Computed values

Compound & Space group & Case & observed & Functional & Result \\
\hline
HfZrTi2Se8 & - & sheet, -0.5% uniaxial strain in its plane, at right angles to a shortest lattice vector & - & N12-SX & calculated smallest direct gap 0.560 eV \\
Mg$_3$Pb$_3$Se$_5$Te & P3m1 & - & - & hybrid DFT (HSE06) & calculated smallest direct gap 1.899 eV; hole mass (harmonic mean over directions) 0.938 m_e \\
BiS$_2$ & C2/m & - & - & GW (G0W0@r²SCAN) & calculated smallest direct gap 1.807 eV \\
C6H14Te5 & C2 & at 3 GPa & - & HSE06+D3 & calculated smallest direct gap 3.062 eV; hole mass (harmonic mean over directions) 2.031 m_e \\
KCoO$_2$ & P6$_3$/mmc & - & - & hybrid DFT (HSE06) & calculated smallest direct gap 4.203 eV; hole mass (harmonic mean over directions) 2.558 m_e \\
In3PAs2 & I-4m2 & - & In3PAs2 (alloy, F-43m): band gap 0.7 eV (0 K, transmission edge and photoluminescence) & MN15 & calculated smallest direct gap 1.599 eV \\
Sr$_2$SeI$_2$ & P$\bar{3}$m1 & lattice parameters set to Sr$_2$TeI$_2$ values & - & r²SCAN+D3(BJ) & calculated smallest direct gap 3.784 eV \\
CdGa$_4$Sb$_4$Se & Cm & - & - & hybrid DFT (HSE06) & calculated smallest direct gap 0.721 eV; hole mass (harmonic mean over directions) 0.102 m_e \\